| crystal | symmetry | system | theory | remark | result | measured |
|---|---|---|---|---|---|---|
| CSi7 | P-4m2 | v_C⁰, 32-atom cell, C-rich | DFT-PBE | doubtful: it includes the strain energy of another functional's geometry | formation energy E_f 0.59 eV | - |
| Se | P3_121 | - | PBE+D3(BJ) | - | calculated largest spacing between adjacent energy levels near the Fermi level 0.452 eV; calculated highest occupied to lowest unoccupied eigenvalue gap 0.452 eV | band gap 1.8 eV (hexagonal selenium, quoted experimental value) |
| Ge2Si | Imma | Bi_Ge (next to 4 Ge), 1 in 20 | PW91 | doubtful: it includes the strain energy of another functional's geometry | substitutional energy 1.37 eV | - |
| CsRbSiBrI5 (010) | Imm2 | 11.9 Å film | DFT-PBEsol | - | IP 5.53 eV | - |
| SiGe5P6 | - | sheet | PBEsol+D3 | doubtful: the result may have an error that comes from the set-up or the analysis | electron affinity (EA) 4.05 eV | - |
| CsInO2 (11-20) | P6_3/mmc | 3.4 Å film | DFT-PBEsol | - | surface energy σ 0.25 J/m2 | - |
| TaSiAs (100) | P4/nmm | 3.5 Å film | DFT-PBE | - | surface energy σ 1.47 J/m2 | - |
| ordered Ti0.5Zr0.5Sn0.5Si0.5O4 | P-1 | - | MACE-MPA-0 (machine-learned potential) | - | mean atomic volume 11.1 A^3/atom | - |
| L12 ScIn3 (111) | - | 7.7 Å film | DFT-PBEsol | doubtful | D(E) averaged from about 0.2 eV below to about 0.2 eV above E_F 0.675 states/eV per atom | - |
| defect chalcopyrite CdAl2Te4 | - | Sb_Cd, 1 in 5 | PBE+D3(BJ) | - | total magnetization of the cell 1 μ_B; largest on-site spin moment 0.200 μ_B | - |
| ordered Al0.5Ga0.5N | P3m1 | N_Al⁰, 36-atom cell, from the pure elements | DFT (LDA) | - | formation energy E_f 9.14 eV | - |
| ordered LiTa0.5Nb0.5O3 | R3 | Mo_Nb, 1 in 4 | DFT-PBEsol | - | total magnetization of the cell 0.998 μ_B | - |